NiCrF6 (space group R-3)
functional: r²SCAN+SOC
calculated band gap: 0.43 eV

SrRuO4F (space group C2/m)
functional: r²SCAN
lowest optical phonon at the zone centre (negative if imaginary): 23.64 cm⁻¹

Pt7Ni2 (space group P-31m), pressurized to 5 GPa
functional: HSEsol
remark: doubtful
spin polarisation near the Fermi level: -4.58 %

stannite Cu2CdSiTe4 (space group I-42m), +2% biaxial strain in the (110) plane
functional: SevenNet-l3i5+D3(BJ) (machine-learned potential)
volume: 27.9 Å³/atom

Y6C3Se2S (space group C2/m), pressurized to 1.5 GPa
functional: HSE06
calculated smallest direct gap: 0.771 eV

c-BP
functional: PBEsol
volume: 11.5 Å³/atom
experiment: volume = 11.68 Å³/atom (diffraction)

PdPbF6 (space group R-3), +2% isotropic strain within the (0001) plane
functional: r²SCAN
remark: without LO-TO splitting
highest zone-center phonon: 555 cm-1

Na2GeN2 (space group I4/mmm), (100) in-plane biaxial strain of +1.5%, no out-of-plane cell relaxation
functional: SOGGA
energy relative to the unstrained cell: 2.531 meV/atom
mean in-plane stress, positive in tension: 1.754 GPa

CaInFeF6 (space group P3m1)
functional: r²SCAN+rVV10
formation energy: -2.87 eV/atom

LiInS2 (space group P3m1)
functional: SOGGA
elastic constant C33: 84.92 GPa
elastic constant C44: 4.13 GPa
Poisson's ratio (Hill average): 0.375

ScInAl2O6 (space group P-3m1), pressurized to 12 GPa
functional: HSE06
volume: 10.1 Å³/atom

SrV2O6 (space group C2/m), at 4 GPa
functional: DD-r²SCANH
calculated band gap: 4.46 eV

Al3BP3As (space group Pmm2), +1.5% biaxial strain in the (001) plane, other dimensions held
functional: optB86b-vdW
energy relative to the unstrained cell: 5.085 meV/atom
mean in-plane stress, positive in tension: 2.836 GPa

SrCaAuSb (space group F-43m)
functional: MACE-MPA-0 (machine-learned potential)
lowest optical phonon at the zone centre (negative if imaginary): 56.74 cm⁻¹

β-ZrSi
functional: PET-OMAD-S (machine-learned potential)
volume: 17.3 Å³/atom
experiment: volume = 17.49 Å³/atom (diffraction)

ordered Al0.25Ga0.75P (space group P3m1)
functional: LDA
lowest optical phonon at the zone centre (negative if imaginary): 62.85 cm⁻¹